Simulation summary

| Crystal | Symmetry | Case | Theory | Remark | Result | observed |
|---|---|---|---|---|---|---|
| SnO2 | #186 | nanosheet, 5 layers | r2SCAN+D3(BJ) | doubtful | hole conductivity effective mass (directional harmonic mean) 6.975 m_0 | - |
| ordered In0.5Al0.5P0.5As0.5 | #25 | Se replacing P, 1 in 8 | DFT-r2SCAN | - | substitution energy 0.7 eV | - |
| (100) ordered NiGe0.5Si0.5 surface | #4 | 4.5 Å film | DFT-PBE | - | electron work function 4.6 eV | - |
| CdI2 | - | Ga replacing Cd in a sheet, 1 in 12 | BLYP+D3(BJ) | doubtful: it includes the strain energy of another functional's geometry | substitution energy 0.8 eV | - |
| BeHgZn2Te4 | #25 | Br replacing Te (next to 2 Be and 2 Hg), 1 in 16 | DFT-PBEsol | - | substitution energy 0.5 eV | - |
| In3P2As | P3m1 | Si substituting for P (site 2 of 2), 1 in 8 | DFT-HSE06 | - | calculated largest energy gap near the Fermi level 0.878 eV; calculated E_gap (HOMO-LUMO) 0.000 eV | - |
| Zr2TiN3 | #164 | - | PET-MAD-S 1.6 (machine-learned potential) | - | average volume per atom 11 A^3/atom | - |
| zinc-blende CdSe | #216 | - | DFT-PBEsol | - | electron effective mass m* 0.05 m_0 | CdSe (F-43m): electron mass 0.119 m_e (film, doped, 10.5 nm, 4.2 K, cyclotron resonance) |
| CrB | - | film with its surfaces parallel to the (001) planes, about 7 Å thick, with Fe for the outermost Cr | DFT-PBEsol | - | electron work function 4.7 eV | - |
| GeSb2Te4 | #160 | - | DFT (LDA) | - | average volume per atom 29 A^3/atom | - |
| TlGaSeTe | #156 | nanosheet, 1 layer | PET-OMat-S+D3(BJ) (machine-learned potential) | - | formation energy per atom -0.1 eV per atom | - |
| KYS2 | #166 | As replacing S, 12.5% As | r2SCAN0 | - | calculated largest energy gap near the Fermi level 2.048 eV; calculated E_gap (HOMO-LUMO) 0.000 eV; net μ_spin per cell 1 μB; maximum local spin moment 0.355 μB | KYS2 (R-3m): band gap 4.01 eV (doped, band edge in photoluminescence excitation) |
| PdBiSb | P-1 | (001) surface, 12.6 Å film | DFT-PBE | - | density of states within about 0.2 eV of the Fermi energy 0.510 states/eV per atom | - |
| MgCaZnO3 | #156 | neutral O vacancy defect (next to 3 Mg and 1 Zn), 24-atom cell | DFT-PBEsol | - | mean outward relaxation of the nearest neighbours around the defect -0.033 Å; largest displacement magnitude among host-lattice atoms 0.288 Å | - |
| PtPdSi2 | Pmn21 | - | DFT (LDA) | doubtful: it includes the strain energy of another functional's geometry | formation energy per atom -0.7 eV per atom | - |
| Nb6SnPb | #200 | Zn replacing Sn, 1 in 4 | DFT-PBEsol | doubtful: the average over energy may be far from the value at the Fermi level itself, and can even change the other way | density of states within about 0.4 eV of the Fermi energy 1.096 states/eV per atom | - |
| CdBiO2Cl | - | nanosheet | DFT-PBEsol | - | calculated largest energy gap near the Fermi level 3.197 eV; calculated E_gap (HOMO-LUMO) 3.197 eV | - |
| In2GaSb3 | P3m1 | Sn substituting for In (site 1 of 2), 1 in 8 | DFT-PBEsol | - | density of states within about 0.4 eV of the Fermi energy 0.138 states/eV per atom | - |
| (101) Zr2Rh surface | #140 | 6.3 Å film | DFT-r2SCAN | - | density of states within about 0.2 eV of the Fermi energy 1.206 states/eV per atom | - |
| (111) fcc Al surface | - | 7.0 Å film | DFT-PBE | - | surface energy 0.8 J/m² | Al (Fm-3m): mean surface energy 1.14 J/m² (at 23-32% of melting temperature, possibly oxidized surface, void annealing) |
| ordered W0.5Mo0.5Te2 | #8 | - | rVV10 | - | K0 40 GPa | - |
| (010) PbZrS3 surface | #62 | 3.7 Å film | DFT-PBEsol | - | ionization energy 6.1 eV | - |
| TaNbAsP | Imm2 | (010) surface, 5.1 Å film | DFT-PBEsol | - | density of states within about 0.2 eV of the Fermi energy 0.928 states/eV per atom | - |
| CrSiTe3 | #148 | - | r2SCAN+rVV10 | doubtful: it includes the strain energy of another functional's geometry | formation energy per atom -0.3 eV per atom | - |
| NaBi | P4/mmm | - | MACE-MPA-0 (machine-learned potential) | - | formation energy per atom -0.3 eV per atom | formation enthalpy -15.6 kcal/mol (298 K) |
| TiCo6Si3Ge3 | #156 | - | DFT-PBE | - | density of states within about 0.4 eV of the Fermi energy 0.751 states/eV per atom; near-EF spin polarization -0.97 %; maximum local spin moment 0.156 μB; mixing energy relative to TiCo6Ge6 and TiCo6Si6 in the P6/mmm structure 19.95 meV per atom | - |
| ordered Ga0.5Al0.5P | #115 | neutral Al vacancy defect, 32-atom cell | DFT-PBEsol | doubtful: the moment doesn't fit the electron count, so bands are partly filled on this k-mesh | net μ_spin per cell 1.889 μB; maximum local spin moment 0.160 μB | - |
| WC-type TaC | #187 | - | DFT-r2SCAN | - | unit cell dimension a 3.045 Å; c-axis length 2.864 Å; density ρ 13.93 g/cm^3; ⟨dNN⟩ 2.267 Å; mean interatomic distance between carbon and its 6 nearest neighbouring atoms 2.267 Å | TaC (fcc, Fm-3m): density 14.48 g/cm³ |
| BiSbSe3 | #160 | - | DFT (LDA) | - | c44 35.66 GPa; highest zone-center phonon frequency of the computed cell 195.9 cm^-1; Hill-averaged Poisson ratio 0.244 | - |
| TaNbC | - | (11-20) film, about 9 Å thick, with W for the outermost Ta | DFT-PBEsol | - | density of states within about 0.2 eV of the Fermi energy 0.743 states/eV per atom | - |
| ordered Sb2S0.5SeTe1.5 | #8 | - | PET-OMat-S+D3(BJ) (machine-learned potential) | - | lowest zone-centre optic mode frequency (negative when imaginary) 36.68 cm^-1 | - |
| cubic GeTe | Fm-3m | (100) surface, 6.0 Å film | DFT-PBEsol | - | surface energy 0.2 J/m² | - |